{"formula": "rhombohedral PbHgSeTe", "sg": "R3m", "xc": "GGA-PBEsol", "density of states within about 0.2 eV of the Fermi level [states/eV per atom]": 0.287, "mean Fermi velocity [10⁵ m/s]": 6.182}
{"formula": "fluorite-type cobalt disilicide", "case": "3 GPa", "xc": "r²SCAN", "density of states within about 0.2 eV of the Fermi level [states/eV per atom]": 0.315, "mean Fermi velocity [10⁵ m/s]": 8.000, "melting point [K]": 1987, "observed": "CoSi2 (Fm-3m) at ambient pressure: melting point = 1599 K"}
{"formula": "tetragonal Ni3Fe", "sg": "I4/mmm", "xc": "GGA-PBEsol", "density of states within about 0.2 eV of the Fermi level [states/eV per atom]": 0.993, "spin polarisation near the Fermi level [%]": -66.60, "largest spin moment on one atom [μB]": 2.744, "energy relative to the P2/m structure [meV/atom]": -34.11, "observed": "Ni3Fe (Pm-3m): ordered moment = 2.75 μB (for Fe, neutron diffraction)"}
{"formula": "cubic PdAuAgIn", "sg": "F-43m", "case": "+1.5% equibiaxial strain in (111)", "xc": "r²SCAN", "density of states within about 0.2 eV of the Fermi level [states/eV per atom]": 0.300, "mean Fermi velocity [10⁵ m/s]": 12.33}
{"formula": "tetragonal Hf4CN2", "sg": "I4/mmm", "xc": "LAK", "density of states within about 0.2 eV of the Fermi level [states/eV per atom]": 0.417}
{"formula": "orthorhombic ZrPtSi2", "sg": "Pmn21", "xc": "SCAN", "density of states within about 0.2 eV of the Fermi level [states/eV per atom]": 0.249}
{"formula": "tetragonal Mn6ZnGaC2", "sg": "P4/mmm", "xc": "GGA-PBEsol", "density of states within about 0.2 eV of the Fermi level [states/eV per atom]": 0.844, "spin polarisation near the Fermi level [%]": -41.83, "largest spin moment on one atom [μB]": 2.276}
{"formula": "cubic SnAs (tin monoarsenide)", "sg": "Fm-3m", "case": "at the lattice parameters of SnSb", "xc": "optB86b-vdW", "density of states within about 0.2 eV of the Fermi level [states/eV per atom]": 0.476, "mean Fermi velocity [10⁵ m/s]": 11.25, "shear modulus (Hill average) [GPa]": 22.10, "Young's modulus (Hill average) [GPa]": 50.43, "elastic constant C11 [GPa]": 54.52, "elastic constant C12 [GPa]": 7.88}